Simulation summary

CaSm$_4$Ni$_2$B$_6$ (R$\bar{3}$m), compare: mixture | GGA-PBEsol (remark: 4f levels left out) | V$_0$ (PBEsol): 15.71 Å³/atom | energy of formation ΔE$_f$ (GGA-PBEsol): -0.455 eV atom⁻¹
UOI (P4/nmm), compare: mixture | GGA-PBEsol | V$_0$ (PBEsol): 23.38 Å³/atom | energy of formation ΔE$_f$ (GGA-PBEsol): -1.899 eV atom⁻¹ | maximum atomic moment m$_{max}$ at the PBEsol level: 1.92 μ_B
TlLu(PO$_4$)$_2$ (C2/m), compare: mixture | GGA-PBEsol | V$_0$ (PBEsol): 13.21 Å³/atom | energy of formation ΔE$_f$ (GGA-PBEsol): -2.323 eV atom⁻¹
AuTeBr$_8$ (P$\bar{1}$), compare: elements | GGA-PBEsol | V$_0$ (PBEsol): 33.61 Å³/atom | energy of formation ΔE$_f$ (GGA-PBEsol): -0.229 eV atom⁻¹ [measured: volume 33.77 Å³/atom (diffraction)]